* tetragonal Ba₂ZrPbO₆ in I4/m: SevenNet-l3i5 (machine-learned potential) (remark: doubtful: the cell is unstable against strain in DFT) C11 213.9 GPa, C12 78.56 GPa, C13 92.61 GPa, C33 229.1 GPa, C44 -37.82 GPa
* cubic double perovskite MgSr₂TeO₆: TPSS V/N 12.6 Å³/atom
* K3ZnH5 in I4/mcm, -0.75% biaxial strain in the (100) plane: PET-OMat-S (machine-learned potential) V/N 17.6 Å³/atom; vs measured: unstrained K3ZnH5 (I4/mcm): volume = 17.83 Å³/atom (diffraction)
* BaSrMn2O6 in Fm-3m: MACE-MPA-0 (machine-learned potential) (remark: not the ground state) V/N 12.4 Å³/atom
* cubic Cs₂MoNaF₆ in Fm3̄m, under biaxial strain of -2.4% in the (111) plane: PET-OMat-S (machine-learned potential) (remark: without LO-TO splitting) highest Γ-point phonon frequency 482 1/cm
* L12 Fe3Al in Pm-3m: EAM (force field) V/N 13.4 Å³/atom
* WO3 in P4/nmm, -1.5% biaxial strain in the (100) plane: MACE-MPA-0 (machine-learned potential) V/N 14.2 Å³/atom; vs measured: unstrained WO3 (P4/nmm): volume = 13.83 Å³/atom (diffraction)
* Sb2FeAlO6 in C2/m: PW91 DOS near EF (about ±0.2 eV) 0.297 states/eV per atom, degree of spin polarisation around EF -62.46 %
* scheelite-type silver pertechnetate, +2% [001] uniaxial strain: DFT-r2SCAN (remark: doubtful) electron effective mass m* 1.37 mₑ
* rhombohedral RuNiSi₄ in R3̄m: MACE-MPA-0 (machine-learned potential) B0 154 GPa
* trigonal PbSn₂SSe₂ in P3̄m1, -3.6% biaxial strain in (112̄0), no Poisson relaxation: PET-OMat-S (machine-learned potential) (remark: without LO-TO splitting) highest Γ-point phonon frequency 211 1/cm
* hexagonal KCo₂In₉ in P6/mmm, external pressure of 1 GPa: DFT-PBE lowest optical-branch frequency at the BZ center (negative for an imaginary mode) 29.05 1/cm
* tetragonal CsSrAl₇Ge in P4mm: PET-OMat-S (machine-learned potential) lowest optical-branch frequency at the BZ center (negative for an imaginary mode) 35.70 1/cm
* 3R graphite (carbon), initial structure: C2/m: DFT (LDA) V/N 8.5 Å³/atom; vs measured: volume = 8.74 Å³/atom (diffraction)
* cubic LaTiO3 in Pm-3m: DFT-PBE V/N 12.4 Å³/atom; vs measured: volume = 12.05 Å³/atom (diffraction)
* BiSbS3 in C2: DFT-PBEsol electron effective mass m* 0.29 mₑ
* tetrataenite (NiFe), external pressure of 3 GPa: DFT-PBEsol cell parameter a 2.454 Å, lattice constant c 3.521 Å, density ρ 8.966 g/cc, average nearest-neighbor distance 2.454 Å, smallest first-neighbour distance of nickel 2.454 Å, largest Ni–ligand distance in the first coordination shell 2.472 Å; vs measured: NiFe (tetrataenite, P4/mmm) at ambient pressure: density = 8.275 g/cm³ (calculated from cell); NiFe (tetrataenite, tetraauricupride type, P4/mmm) at ambient pressure: a = 2.533, c = 3.582 Å (primitive tetragonal cell, Z=1)
* HfVTi2O8 in Pmm2: DFT-PBE (remark: doubtful: so small a gap may close between the k-points) calculated E_gap 0.07 eV
* Li4AgInSn2 in R-3m: PET-MAD-S 1.6 (machine-learned potential) formation enthalpy -0.33 eV/atom
* monoclinic SrNi₄As₆ in C2/c: DFT-PBE largest local spin magnetic moment μ_spin 0.000 μ_B
* hexagonal Na₂Se (sodium selenide) in P6₃/mmc, in the Na₂S lattice: PBE+D4 Voigt–Reuss–Hill shear modulus 17.21 GPa, Young's modulus (Voigt–Reuss–Hill average) 45.59 GPa, C11 82.44 GPa, C12 58.40 GPa, C13 23.03 GPa
* Nb2Cr2CN in P4mm, -0.75% biaxial strain in the (001) plane: SCAN DOS near EF (about ±0.2 eV) 0.377 states/eV per atom
* cubic BaFCl in F4̄3m, external pressure of 4 GPa: PET-MAD-S 1.6 (machine-learned potential) V/N 24.9 Å³/atom; vs measured: BaFCl (P4/nmm) at ambient pressure: volume = 23.56 Å³/atom (diffraction)
* rock-salt SmO: DFT-PBEsol magnetization M 2.94 μ_B/atom
* Tl6NbAsSe8 in P-43m, -3% biaxial strain in the (001) plane, other dimensions held: HSE06@PBE calculated E_gap 1.10 eV
* tetragonal Mg₄NSbCl₂ in I4̄m2: MS2 (remark: doubtful: it includes the strain energy of another functional's geometry) formation enthalpy -0.86 eV/atom
* trigonal Sc₂AlGaN₄ in P3m1: DFT-PBE (remark: doubtful: it includes the strain energy of another functional's geometry) formation enthalpy -1.39 eV/atom
* BiCu3S3 in R-3: MACE-MPA-0 (machine-learned potential) Voigt–Reuss–Hill shear modulus 16.64 GPa, Young's modulus (Voigt–Reuss–Hill average) 44.86 GPa, C11 79.05 GPa, C12 41.49 GPa, C13 33.05 GPa, C33 71.64 GPa
* trigonal CdMg₃S₃Te in P3m1, +2% biaxial strain in (0001), no Poisson relaxation: DFT-PBEsol harmonic mean of the directional hole effective masses 0.468 mₑ, ΔE vs. the undeformed cell 6.833 meV per atom, half-trace of the in-plane stress tensor (compression negative) 2.164 GPa
* In2Ga3BN6 in P3m1: DFT-PBEsol V/N 11.8 Å³/atom
* MoO₃ (molybdenum(VI) oxide), sheet, +2% in-plane biaxial strain: HSE06@PBE calculated lowest direct band-gap energy E_dir 4.709 eV
* α-quartz-type carbon dioxide: HSE06@PBE calculated lowest direct band-gap energy E_dir 8.774 eV